| Formula | Symmetry | Case | experimental value | Theory | Remark | Result |
|---|---|---|---|---|---|---|
| rhombohedral ordered Ga0.5Al0.5P | #160 | - | - | DFT-PBE | - | volume 21 Å³/atom |
| trigonal HfVSSe3 | #156 | - | - | PBE+D3(BJ) | - | net moment 0.2 μB/atom |
| LiCr2InF8 | I422 | spins alternating (101) planes | - | DFT-PBE | - | largest spin moment on one atom 3.030 μB; energy relative to the ferromagnetic start -2.98 meV per Cr atom |
| tetragonal Al3As2Sb | #119 | - | - | AM05 | - | volume 25 Å³/atom |
| ZrCo2 | Fd-3m | - | - | DFT-PBE | - | density of states within about 0.2 eV of the Fermi level 1.240 states/eV per atom |
| cubic perovskite rubidium manganese fluoride | #221 | in the unit cell of KMnF3 | - | WC | - | largest spin moment on one atom 4.264 μB |
| tetragonal KNi4Ga2 | #140 | - | - | DFT-PBE | - | volume 15 Å³/atom |
| tetragonal ordered GaP0.5As0.5 | #115 | - | GaP0.5As0.5 (alloy, F-43m): band gap = 2.0 eV (300 K) | PW91 | - | calculated band gap 0.8 eV |
| monoclinic MnCdCu4Si2Se8 | #6 | - | - | PET-OMat-S+D3(BJ) (machine-learned potential) | - | bulk modulus 68 GPa |
| orthorhombic ScSr2TaO6 | #25 | - | - | DFT-PBE | - | calculated smallest direct gap 1.712 eV |
| rhombohedral SnSi4CGe4 | #160 | - | - | DFT-r2SCAN | - | lattice constant a 3.850 Å; lattice constant c 47.63 Å; density 4.348 g/cm³; mean distance to the nearest neighbour 2.282 Å |
| tetragonal Ba2BiNbO6 | #123 | under 2.5 GPa | Ba2BiNbO6 (double perovskite, R-3): band gap = 2.8 eV (film, 300 K, UV-vis-NIR absorption) | DFT-PBEsol | - | calculated band gap 0.0 eV |
| LiAgS | F-43m | - | - | DFT-PBEsol | - | energy of formation -0.7 eV/atom |
| ZrTi3O8 | C222 | -1.5% uniaxial strain along [001] | - | GFN1-xTB (tight binding) | - | volume 11 Å³/atom |
| trigonal ordered ZnS0.5Se0.5 | #156 | (0001) in-plane biaxial strain of -3% | - | Stillinger-Weber (force field) | - | volume 21 Å³/atom |
| γ-iron orthosilicate | #227 | (001) in-plane biaxial strain of -1.5% | - | DFT-PBE | doubtful | energy relative to the unstrained cell 4.729 meV/atom |